DFT results

DFT (r2SCAN) gives LuNi4B (space group #191) a volume of 12 Å3/atom.

DFT-PBE predicts that CsGdS2 (space group R-3m) has a volume of 30 Å3/atom. As measured, CsGdS2 (R-3m) has a volume of 29.41 Å³/atom (293 K, diffraction).

DFT (LDA) gives Ir3Pt2B3 (space group #160) a volume of 12 Å3/atom.

r2SCAN+rVV10 gives AgI (space group #225) a volume of 28 Å3/atom. Experiment gives AgI (P6mm) a volume of 34.45 Å³/atom (diffraction).

DFT-PBE predicts that Pt3Ge (space group #127) has a volume of 16 Å3/atom.

DFT-PBE predicts that Gd3ZnAl (space group #102) has a volume of 26 Å3/atom.

DFT-PBEsol predicts that ThMoB4 (space group Cmmm) has a volume of 11 Å3/atom. As measured, it has a volume of 11.35 Å³/atom (diffraction).

DFT-PBE predicts that FeP4 (space group C2221) has a volume of 14 Å3/atom. Experiment gives it a volume of 14.13 Å³/atom (diffraction).